Computed values

Q: What does r²SCAN give for L21 Co2ZrAl?
A: The calculated band gap is 0.00 eV.

Q: What does r²SCAN give for Zn2Mn3Cr4GeSe3S5 in P31m?
A: The calculated band gap is 0.00 eV.

Task: estimate the r²SCAN result for Zr2Ta2GaB6 in P-6m2.
Answer: calculated band gap 0.00 eV

Task: estimate the G0W0 with spin-orbit coupling result for CaSnO3 in Pnma.
Answer: calculated band gap 4.78 eV
When CaSnO3 (Pnma) is measured, the band gap is 4.6 eV (powder, diffuse reflectance).